Calculated properties

Within DFT (r2SCAN), tetragonal MnLi₂SiSe₄ (No. 82) is found to have a calculated density of 3.652 g/cm^3, an average nearest-neighbor distance ⟨dNN⟩ of 2.385 Å, a unit-cell parameter a of 5.875 Å, a c-axis lattice parameter of 10.87 Å and a mean bond length between the Li site and its 4 nearest neighbours of 2.570 Å.

rhombohedral Al₂NiRu₄W (No. 166) was studied in SOGGA, where its density of electronic states g(E) within roughly 0.2 eV on either side of the Fermi level equals 0.708 states/eV per atom.

Within PET-OMAD-S (machine-learned potential), trigonal Cd₆SSe₃Te₂ (No. 156) is found to have an elastic modulus C44 of 32.97 GPa, a Poisson's ratio (Voigt–Reuss–Hill average) of 0.323, a longitudinal wave speed cL in a polycrystal of 3.686 km s⁻¹, a polycrystalline shear wave velocity of 1.887 km s⁻¹ and a Debye temperature (elastic) of 220.1 K.

Within HSE06+D3(BJ), TaFeTe2 (P3m1) (spins up-up-down) is found to have a calculated energy band gap of 0.00 eV.

triclinic C₅H₈BrIN₂OS (No. 2) was studied in rVV10, where its Hill shear modulus equals 5.57 GPa, its Young's modulus (Voigt–Reuss–Hill average) equals 14.78 GPa and its Poisson's ratio (Voigt–Reuss–Hill average) equals 0.327.

Within DFT-LDA, tetragonal AgCoCaSi₂ (No. 119) (lattice fixed to that of CaCoCuSi₂) is found to have a magnetic moment per atom of 0.03 μB/atom.

rutile GeO₂ (-0.5% axial strain in the [100] direction) was studied in DFT (r2SCAN), where its mean atomic volume equals 9.3 Å3/atom. Measurements on unstrained GeO2 (P42/mnm) find a volume of 9.26 Å³/atom (diffraction).

Within DFT (r2SCAN), monoclinic Sc₃Ca₂Se₆ (No. 12) is found to have a calculated density of 4.262 g/cm^3, an average nearest-neighbor distance ⟨dNN⟩ of 2.766 Å, a unit-cell parameter a of 6.786 Å, a unit-cell edge length b of 11.75 Å, a c-axis lattice parameter of 7.101 Å and an angle β between the conventional lattice vectors a and c of 108.6 °.

Within DFT (r2SCAN), trigonal Mg₂SiO₄ (No. 164) (-1.5% axial strain in the [11̄00] direction) is found to have a 50th-percentile optical transition energy of 13.29 eV, a ΔE vs. the undeformed cell of 1.275 meV per atom and a longitudinal stress in uniaxial tension (+) or compression (−) of -2.415 GPa.

monoclinic ZnPbSn₄Se₆ (No. 12) was studied in DFT (r2SCAN), where its electron band mass equals 0.23 m_e.

tetragonal Al₅W₂Ti (No. 123) was studied in TPSS, where its mean atomic volume equals 15.1 Å3/atom.

Within hybrid DFT (HSE06), tetragonal Hg₄BeTe₅ (No. 82) is found to have a calculated minimum direct band gap of 0.627 eV.

rhombohedral IrMn₃Hf₂ (No. 166) (↑↑↓ spin order) was studied in DFT (r2SCAN), where its density of electronic states g(E) within roughly 0.2 eV on either side of the Fermi level equals 0.701 states/eV per atom, its near-EF spin polarization equals 3.22 % and its largest local spin magnetic moment μ_spin equals 2.538 Bohr magnetons.

orthorhombic MoCa₂SrN₄ (No. 31) was studied in DFT (r2SCAN), where its formation enthalpy equals -1.20 eV per atom.

tetragonal Al₂RhRu₂Nb (No. 99) was studied in DFT (r2SCAN), where its density of electronic states g(E) within roughly 0.2 eV on either side of the Fermi level equals 0.450 states/eV per atom.

monoclinic SnCuNi₄ (No. 12) was studied in DFT (r2SCAN), where its density of electronic states g(E) within roughly 0.2 eV on either side of the Fermi level equals 0.771 states/eV per atom.

Within SOGGA, tetragonal Co₄RuFeSc₂C₂ (No. 139) is found to have a calculated energy band gap of 0.00 eV.

Within DFT (r2SCAN), trigonal Al₅CuIrTi (No. 156) ((0001)-plane biaxial strain: +2%) is found to have a unit-cell parameter a of 4.284 Å, a c-axis lattice parameter of 7.857 Å, a calculated density of 5.832 g/cm^3, an average nearest-neighbor distance ⟨dNN⟩ of 2.543 Å, a minimum distance from Ir to its nearest neighbors of 2.514 Å and a maximum distance from Ir to its first-shell neighbors of 2.892 Å.

triclinic W₃MoTe₈ (No. 2) was studied in MACE-MPA-0 (machine-learned potential) (remark: doubtful: it includes the strain energy of another functional's geometry), where its relative energy E_rel (reference: Pm ordering) equals -1.558 meV per atom.

Within DFT (PBEsol), Ni12AlP3 (P4/mmm) (-0.8% biaxial strain in the (100) plane) is found to have a density of electronic states g(E) within roughly 0.4 eV on either side of the Fermi level of 0.736 states/eV per atom, a ΔE vs. the undeformed cell of 1.355 meV per atom and an average in-plane stress (tensile positive) of -2.613 GPa.

Within hybrid DFT (HSE06), orthorhombic AlNi₅ (No. 59) (remark: doubtful) is found to have a mean atomic volume of 11.2 Å3/atom.

monoclinic Sn₄CuAuPd₄ (No. 6) was studied in DFT (r2SCAN), where its unit-cell parameter a equals 5.538 Å, its unit-cell edge length b equals 4.459 Å, its c-axis lattice parameter equals 7.670 Å, its calculated density equals 10.18 g/cm^3, its average nearest-neighbor distance ⟨dNN⟩ equals 2.653 Å and its angle β between the conventional lattice vectors a and c equals 91.13 °.

Within PET-OMAD-S+D3(BJ) (machine-learned potential), rhombohedral MgGaInO₄ (No. 160) is found to have a mean atomic volume of 11.5 Å3/atom.

monoclinic BiBaO₃ (No. 12) (pressurized to 12 GPa) was studied in HISS, where its calculated minimum direct band gap equals 2.780 eV.